Simulation summary

r²SCAN gives ZrRu2Nb2N5 (Imm2) (remark: doubtful: it includes the strain energy of another functional's geometry) a formation enthalpy of -0.66 eV per atom. GGA-PBE gives KHgSb (P63/mmc) a cell volume per atom of 36.9 Å3/atom. r²SCAN gives CsRbSnCl6 (F-43m) (remark: doubtful) a hole effective mass (harmonic mean over directions) of 2.023 m0. GGA-PBE predicts that ScBN2 (C2/m) (-2.4% biaxial strain in the (001) plane) has a calculated energy band gap of 0.00 eV. GGA-PBE predicts that Li2TaNbO6 (C2) (+0.5% uniaxial deformation along [010]) has a hole effective mass (harmonic mean over directions) of 1.566 m0, a strain energy of 0.076 meV per atom and a uniaxial stress (tension positive) of 0.774 GPa. GGA-PBEsol gives a freestanding sheet of SnSSe (+1% in-plane biaxial strain) a lowest zone-centre optic mode frequency (negative when imaginary) of 133.6 cm^-1. In the lab, LiZn (Fd-3m) shows a volume of 15.14 Å³/atom (diffraction). GGA-PBEsol gives LiZn (Cmmm) a cell volume per atom of 14.5 Å3/atom. DFT-LDA gives SnF2Br2 (Cmmm) a calculated energy band gap of 0.98 eV. When SiO2 (P42/mnm) is measured, the optical gap is 8.75 eV (single crystal, 290 K, optical absorption threshold). HSE06@PBE gives alpha-quartz SiO2 (P3121) a calculated direct band gap of 7.971 eV. PET-OMat-S (machine-learned potential) gives Hf2Zr2CN3 (R-3m) (+1.5% biaxial strain in the (0001) plane) a cell volume per atom of 12.4 Å3/atom. AM05 predicts that LaLuAl2O6 (R32) (remark: doubtful: it includes the strain energy of another functional's geometry) has a formation enthalpy of -3.26 eV per atom. PET-OMAD-S (machine-learned potential) predicts that HfNb3Si2C6 (P3m1) (remark: without LO-TO splitting) has a highest-frequency Γ mode without LO–TO splitting of 828 cm^-1. DFT-LDA predicts that Zr2Ti4NbN7 (R-3m) (+1.5% biaxial strain in (0001), no Poisson relaxation) has an electronic DOS in a window of about ±0.4 eV centered on the Fermi energy of 0.417 states/eV per atom. GGA-PBEsol gives Ti2N2O (Cmc21) (+1.5% uniaxial strain along [100]) (remark: doubtful) a hole effective mass (harmonic mean over directions) of 1.985 m0. GGA-PBEsol predicts that GaAlAsSb (P3m1) has a calculated energy band gap of 0.25 eV. MACE-MPA-0+D3(BJ) (machine-learned potential) predicts that InGaAl2O6 (R3) has a polycrystalline shear modulus in the Voigt-Reuss-Hill approximation of 104.2 GPa, a Young's modulus E in the Hill approximation of 266.7 GPa, a second-order elastic constant C11 of 382.9 GPa, a second-order elastic constant C12 of 162.8 GPa, a second-order elastic constant C13 of 110.9 GPa and a second-order elastic constant C33 of 302.8 GPa.